First-principles data

Crystal & Symmetry & System & experiment & Functional & Remark & ω$_{max}$(Γ) [cm⁻¹] \\
\hline
Si-II & - & biaxially strained by -1% in the (001) plane & unstrained Si (diamond, Fd-3m): highest zone-centre phonon 520.2 cm⁻¹ (single crystal, 298 K, Raman scattering) & GFN1-xTB (tight binding) & without LO-TO splitting & 314 \\
orthorhombic PbMgS$_2$ & Pmmn & - & - & GGA-PBEsol & without LO-TO splitting & 272 \\
cubic GaP & F-43m & with the lattice vectors of InP & unstrained GaP (zinc blende, F-43m): highest zone-centre phonon 367 cm⁻¹ (Raman spectroscopy) & PET-OMAD-S (machine-learned potential) & without LO-TO splitting & 259 \\
tetragonal Cu$_2$SrO$_2$ & I4$_1$/amd & - & - & GGA-PBE & without LO-TO splitting & 579 \\
orthorhombic ordered In$_{0.25}$Al$_{0.75}$Sb & Pmm2 & biaxially strained by -2.25% in the (100) plane & - & GGA-PBE & without LO-TO splitting & 325 \\
zinc-blende InAs & F-43m & +6.75% shear strain between [001] and [110] & unstrained InAs (F-43m): highest zone-centre phonon 216.3 cm⁻¹ (Raman line scan) & PET-OMat-S (machine-learned potential) & without LO-TO splitting & 203 \\
trigonal ordered In$_{0.25}$Ga$_{0.25}$Al$_{0.5}$P & P3m1 & biaxially strained by +3% in the (0001) plane & - & GGA-PBEsol & without LO-TO splitting & 426 \\
WSe$_2$ & - & 2D slab & - & GGA-PBE & without LO-TO splitting & 299 \\
tetragonal RuTiO$_4$ & P-42$_1$m & uniaxial strain ∥ [001]: +1% & - & SevenNet-0 (machine-learned potential) & without LO-TO splitting & 706 \\
monoclinic ZnHg$_2$SSe$_2$ & Cm & - & - & MACE-MPA-0 (machine-learned potential) & without LO-TO splitting & 260 \\
cubic ZnTlMg$_2$ & F-43m & - & - & GGA-PBE & without LO-TO splitting & 194 \\
As$_2$S$_3$ & - & 2D slab, uniaxial strain of +2% in the sheet plane, transverse to the shortest primitive vector, no Poisson relaxation & - & PET-MAD-S 1.6 (machine-learned potential) & doubtful: it relaxed to a cell whose proportions differ from the given one's by over 8%; without LO-TO splitting & 391 \\